Computed values

Crystal, Symmetry, System, experiment, Method, Remark, Result
rhombohedral NaAlS2, "R-3m, #166", -, -, WC, -, calculated direct band gap 1.160 eV
orthorhombic Ti3TaC3, "Cmcm, #63", +1.6% biaxial strain parallel to (010), -, mBEEF, -, density of electronic states g(E) within roughly 0.4 eV on either side of the Fermi level 0.366 states/eV per atom
TiZrTaSe6, P3m1, -1.5% biaxial strain in the (0001) plane, -, HSE06, -, density of electronic states g(E) within roughly 0.2 eV on either side of the Fermi level 0.269 states/eV per atom
rhombohedral Ta2WB6, "R-3m, #166", uniaxial strain ∥ [11-20]: -1%, -, MS-PBEl, -, "density of electronic states g(E) within roughly 0.2 eV on either side of the Fermi level 0.344 states/eV per atom; energy relative to the unstrained structure 1.513 meV per atom; uniaxial stress (+ tensile, − compressive) -5.171 GPa"
tetragonal ordered In0.75Al0.25As0.5Sb0.5, "P-4m2, #115", uniaxial strain ∥ [100]: +2.4%, -, B3PW91, -, calculated direct band gap 0.653 eV
rhombohedral ordered Ba0.5Ca1.5Pd3Cu, "R3m, #160", -, -, r2SCAN, -, mean atomic volume 19 Å³ per atom
tetragonal TiRhCu2, "I4/mmm, #139", uniaxial strain ∥ [100]: -3%, -, MACE-MPA-0 (machine-learned potential), -, mean atomic volume 13 Å³ per atom
trigonal Co2Al2Ge, "P-3m1, #164", -, -, r2SCAN, -, density of electronic states g(E) within roughly 0.2 eV on either side of the Fermi level 0.605 states/eV per atom
tetragonal MnPtPd2, "P4/mmm, #123", -, -, PBEsol, -, mean atomic volume 14 Å³ per atom
tetragonal Ti4FeCo3, "P4/mmm, #123", -, -, PBEsol, -, formation energy from the elements -0.4 eV/atom
triclinic NiTa2Br12, "P-1, #2", -, -, rVV10, -, mean atomic volume 28 Å³ per atom
orthorhombic TiAg5, "Cmmm, #65", -, -, r2SCAN, -, magnetization M 0.3 μ_B/atom
marcasite-type FeSe2, "Pnnm, #58", -, -, GW (G0W0@PBE), -, calculated direct band gap 0.944 eV
monoclinic InAl2As2Sb, "Cm, #8", lattice fixed to that of InAl2P2Sb, -, PBEsol, -, reciprocal of the direction-averaged inverse hole effective mass 0.181 mₑ; arithmetic mean of the Voigt and Reuss shear moduli 30.94 GPa; modulus of elasticity (Hill average) 82.47 GPa; Poisson's ratio (Voigt–Reuss–Hill average) 0.333; longitudinal wave speed cL in a polycrystal 4.987 km/s
Na2MnTeO6, R3, spins alternating (10-11) planes, -, M08-HX, -, magnetization M 0.0 μ_B/atom
trigonal Mo2VS4Se2, "P3m1, #156", -, -, r2SCAN+D3(BJ), -, magnetization M 0.1 μ_B/atom
tetragonal ScAuAg, "I4mm, #107", -, -, MACE-MPA-0 (machine-learned potential), -, lowest zone-centre optic mode frequency (negative when imaginary) 104.1 cm-1
Ga2AlPS3, Cm, -, -, r2SCAN, -, theoretical density 3.243 g/cm^3; avg. NN distance rNN 2.262 Å; unit cell dimension a 12.54 Å; lattice parameter b 3.720 Å; lattice constant c 6.529 Å; β (conventional cell) 99.19 °
trigonal Sn3S5Se, "P3m1, #156", -, -, HSE06+D3(BJ), doubtful: it includes the strain energy of another functional's geometry, formation energy from the elements -0.2 eV/atom
trigonal TiNiAl3, "P3m1, #156", -, -, SevenNet-l3i5 (machine-learned potential), -, compression modulus 96 GPa
Ba4CuAgSb2O8, I4/mmm, -, -, SOGGA, doubtful: it includes the strain energy of another functional's geometry, formation energy from the elements -1.6 eV/atom
Ca3FeNb2O9, P-3m1, at 12 GPa, -, MS-B86bl, -, magnetization M 0.0 μ_B/atom
cubic LiScPdNi, "F-43m, #216", lattice fixed to that of MgScPdNi, -, LDA, -, density of electronic states g(E) within roughly 0.2 eV on either side of the Fermi level 0.524 states/eV per atom; average Fermi velocity 4.701 10⁵ m/s; largest local magnetic moment (spin contribution) 0.000 μ_B
monoclinic Ge2ZrSnO6, "Pm, #6", -, -, SevenNet-l3i5 (machine-learned potential), -, mean atomic volume 14 Å³ per atom
orthorhombic Zn7S3Se4, "Imm2, #44", -1% biaxial strain parallel to (001), -, r2SCAN, -, reciprocal of the direction-averaged inverse hole effective mass 0.365 mₑ; energy relative to the unstrained structure 1.246 meV per atom; ⟨σ∥⟩ (tension positive) -0.888 GPa
CdZn2Se3, P3m1, -, -, B1WC, -, calculated band gap Eg 1.7 eV
tetragonal FeRh4ZnCd2, "P4/mmm, #123", -, -, rVV10, not the ground state, lowest zone-centre optic mode frequency (negative when imaginary) 44.87 cm-1
monoclinic SiH4, "C2/c, #15", at 8 gigapascals, -, HSE06+D3, doubtful: two programs disagree under rev-vdW-DF2, lattice constant c 6.879 Å; volumetric change -42.23 %
orthorhombic Ga3Al3N5P, "Pmm2, #25", uniaxial strain ∥ [010]: -1.5%, -, PBEsol, -, calculated band gap Eg 0.0 eV
hexagonal LiO, "P6_3/mmc, #194", uniaxial strain ∥ [1-100]: -1.5%, "unstrained LiO (P63/mmc): optical gap = 3.0 eV (powder, 295 K, UV/Vis diffuse reflectance)", DD-r2SCANH, -, calculated band gap Eg 6.6 eV
cubic TaNi, "Pm-3m, #221", lattice fixed to that of TaCu, -, r2SCAN+SOC, -, calculated band gap Eg 0.0 eV
trigonal Cr2BiTe6, "P-31m, #162", alternating spin-up and spin-down (11-20) planes, -, PBEsol, -, density of electronic states g(E) within roughly 0.4 eV on either side of the Fermi level 0.576 states/eV per atom; largest local magnetic moment (spin contribution) 2.647 μ_B; energy relative to the FM-initialized state 64.22 meV per Cr atom